rock-salt SrO (No. 225), ε_biax = -2.4% in the (110) plane by GGA-PBEsol (remark: without LO-TO splitting) → highest zone-center phonon 262 cm⁻¹; vs measured: unstrained SrO (Fm-3m): highest zone-centre phonon 227 cm⁻¹ (infrared dielectric response)
OsPdP (F-43m) by GGA-PBEsol → lowest optical phonon at the zone centre (negative if imaginary) 218.2 cm⁻¹
Ir2TiGa (Fm-3m) by rSCAN → density of states within about 0.2 eV of the Fermi level 1.228 states/eV per atom, mean Fermi velocity 1.937 10⁵ m/s
Cu2Au2Ag (C2/c), +0.75% biaxial strain in the (001) plane by EAM (force field) → energy relative to the unstrained cell 1.104 meV/atom, mean in-plane stress, positive in tension 1.532 GPa
beta-SrCN2, +3.6% shear, axes [11-20] and [0001] by HSE06 hybrid DFT → calculated band gap 4.4 eV
Al3 Mg1 Zn2 (No. 65) by r2SCAN meta-GGA → volume 16 Å³ per atom
Ca4 O9 Ta2 (No. 176) by r²SCAN50 → calculated smallest direct gap 9.666 eV
Ag1 Cs2 H6 Rh1 (No. 164) by GGA-PBEsol → bulk modulus 21 GPa